DFT results

Calculations on the neutral Cu interstitial (Cu$_{i}$) in LaCrF$_6$ (Fm-3m, no. 225) (32-atom cell) with r2SCAN meta-GGA (remark: doubtful: two programs disagree under PBEsol) yield a theoretical widest gap near the Fermi level of 1.005 eV and a theoretical gap between filled and empty levels of 1.005 eV.

With HSE06 hybrid DFT, we obtain for a substitutional Si impurity at the Ga site (Si$_{Ga}$) in gallium vanadate (Pnc2, no. 30) (25% Si) (remark: doubtful) a theoretical widest gap near the Fermi level of 2.480 eV.

With PBEsol+D3(BJ), we obtain for the neutral F interstitial (F$_{i}$) in H$_2$CuSeO$_5$ (P-1, no. 2) (36-atom cell) (remark: doubtful) a theoretical widest gap near the Fermi level of 1.776 eV and a theoretical gap between filled and empty levels of 0.211 eV.

With HSE06 hybrid DFT, we obtain for a substitutional Ag impurity at the Ga site (AgGa) in rhombohedral lanthanum gallate (R-3c, no. 167) (1 in 8) a theoretical widest gap near the Fermi level of 2.742 eV, a theoretical gap between filled and empty levels of 1.963 eV, a net spin moment of the cell of 2 μB and a largest spin moment on one atom of 0.845 μB. When undoped LaGaO3 (Pnma) is measured, the band gap is 4.4 eV.

Calculations on rhombohedral potassium niobium oxide (R3m, no. 160) with PBE0 yield a theoretical widest gap near the Fermi level of 4.564 eV and a theoretical gap between filled and empty levels of 4.564 eV.

Calculations on a neutral Cd vacancy (VCd) in Cd$_2$HgS$_2$Te (Imm2, no. 44) (30-atom cell) with HSE06 hybrid DFT yield a theoretical widest gap near the Fermi level of 1.088 eV and a theoretical gap between filled and empty levels of 0.000 eV.

With DFT (PBEsol), we obtain for Ca substituting for Sr (site 2 of 2) in Sr8AuAs5 (I-4) (1 in 16) a theoretical widest gap near the Fermi level of 0.888 eV and a theoretical gap between filled and empty levels of 0.888 eV.

With PBE0, we obtain for a substitutional Se impurity at the Cl site (SeCl) in Sr$_2$HFCl$_2$ (P-4m2, no. 115) (1 in 16) a theoretical widest gap near the Fermi level of 3.460 eV, a theoretical gap between filled and empty levels of 2.168 eV, a net spin moment of the cell of 1 μB and a largest spin moment on one atom of 0.682 μB.

Calculations on a substitutional Ga impurity at the In site (GaIn) (site 2 of 3) in ordered In$_{0.6}$Al$_{0.4}$P$_{0.2}$Sb$_{0.8}$ (Cm, no. 8) (1 in 9) with r²SCANh yield a theoretical widest gap near the Fermi level of 1.103 eV and a theoretical gap between filled and empty levels of 1.103 eV.

With HISS, we obtain for S substituting for O (site 2 of 3) in PbTiO3 (C2/c) (1 in 24) a theoretical widest gap near the Fermi level of 4.230 eV and a theoretical gap between filled and empty levels of 4.230 eV.

With DFT-LDA, we obtain for a substitutional Pb impurity at the Sc site (PbSc) (site 2 of 3) in Sc$_5$GaN$_6$ (C2/m, no. 12) (1 in 15) a theoretical widest gap near the Fermi level of 0.598 eV and a theoretical gap between filled and empty levels of 0.000 eV.

Calculations on a substitutional Sb impurity at the P site (SbP) (site 3 of 3) in In$_6$GaP$_7$ (R3, no. 146) (1 in 14) with HSE06 hybrid DFT yield a theoretical widest gap near the Fermi level of 1.328 eV and a theoretical gap between filled and empty levels of 1.328 eV.

Calculations on Mg2HgZn5S8 (P3m1) with DD-RSH-CAM yield a theoretical widest gap near the Fermi level of 2.734 eV and a theoretical gap between filled and empty levels of 2.734 eV.

Calculations on MgCd$_2$Zn$_3$Te$_6$ (Pmm2, no. 25) with HSE06 hybrid DFT yield a theoretical widest gap near the Fermi level of 1.988 eV and a theoretical gap between filled and empty levels of 1.988 eV.

Calculations on a substitutional Ge impurity at the Ga site (GeGa) (site 2 of 2) in defect chalcopyrite manganese gallium selenide (25% Ge) with PBEsol+U (remark: doubtful: the moment doesn't fit the electron count, so bands are partly filled on this k-mesh) yield a theoretical widest gap near the Fermi level of 0.386 eV and a theoretical gap between filled and empty levels of 0.000 eV. As measured, undoped MnGa2Se4 (I-4) has a band gap of 2.5 eV (single crystal, 298 K, optical absorption edge).

Calculations on the neutral F interstitial (F$_{i}$) in Rb$_2$CdSnTe$_4$ (I-42m, no. 121) (32-atom cell) with SG4 yield a theoretical widest gap near the Fermi level of 0.921 eV and a theoretical gap between filled and empty levels of 0.000 eV.